Calculated properties

Crystal; Space group; System; Theory; Result; experiment
trigonal KLaSnF6; P3; -; LDA; theoretical smallest direct gap 3.910 eV; -
tetragonal Mg2CdZnO4; P-4m2; [001] axis strained uniaxially by -0.5%; HSE06; theoretical smallest direct gap 2.932 eV; -
cubic PdAl2F6; Fm-3m; in the PdTl2F6 lattice; TASK; theoretical smallest direct gap 0.808 eV; -
tetragonal Zn4SeS2Te; I-4; (100) in-plane biaxial strain of +1%; HISS; theoretical smallest direct gap 2.978 eV; -
trigonal InGa2N3; P3m1; in the InAl2N3 lattice; r²SCAN+D3(BJ); theoretical smallest direct gap 1.024 eV; -
rhombohedral LaH2Br; R-3m; at p = 1.5 GPa; TASK; theoretical smallest direct gap 3.895 eV; -
perovskite potassium zinc fluoride; -; (001) in-plane biaxial strain of -1.5%; GW (G0W0 from r²SCAN); theoretical smallest direct gap 9.783 eV; -
tetragonal AlGe2Sb; I-42d; -; GW (G0W0 from r²SCAN); theoretical smallest direct gap 0.985 eV; -
orthorhombic gallium monoxide (GaO); Immm; -; LDA; theoretical smallest direct gap 1.736 eV; -
trigonal rubidium tellurite (Rb2TeO3); P321; (0001) in-plane biaxial strain of -0.75%; r²SCAN+SOC; theoretical smallest direct gap 4.073 eV; -
cubic K3SeH; Pm-3m; -; r²SCANh; theoretical smallest direct gap 4.087 eV; -
tetragonal SrCuTeF; P4/nmm; +2.4% [100] uniaxial strain, lateral dimensions fixed; HSE06; theoretical smallest direct gap 2.402 eV; -
tetragonal magnesium boron nitride (Mg3BN3); P4/mmm; +3% biaxial (001) strain at constant perpendicular cell length; HSE06; "theoretical smallest direct gap 1.408 eV; energy relative to the unstrained cell 16.88 meV/atom; mean in-plane stress, positive in tension 7.855 GPa"; -
tetragonal YGaN2; P-4m2; [100] axis strained uniaxially by +1%; MVS; theoretical smallest direct gap 2.366 eV; -
rhombohedral indium sulfide (In2S3); R-3c; +3% shear deformation between [0001] and [1-100]; HSE06; "theoretical smallest direct gap 1.691 eV; energy relative to the unstrained cell 1.306 meV/atom; shear stress 0.626 GPa"; unstrained In2S3 (β, tetragonal, spinel type, I41/amd): smallest direct gap = 2.03 eV
monoclinic ordered Ga0.25Al0.75N; C2/m; at p = 8 GPa; PBEsol; theoretical smallest direct gap 3.657 eV; Ga0.25Al0.75N (alloy, wurtzite, P63mc): band gap = 5.25 eV (film, 300 K, deep-UV photoluminescence)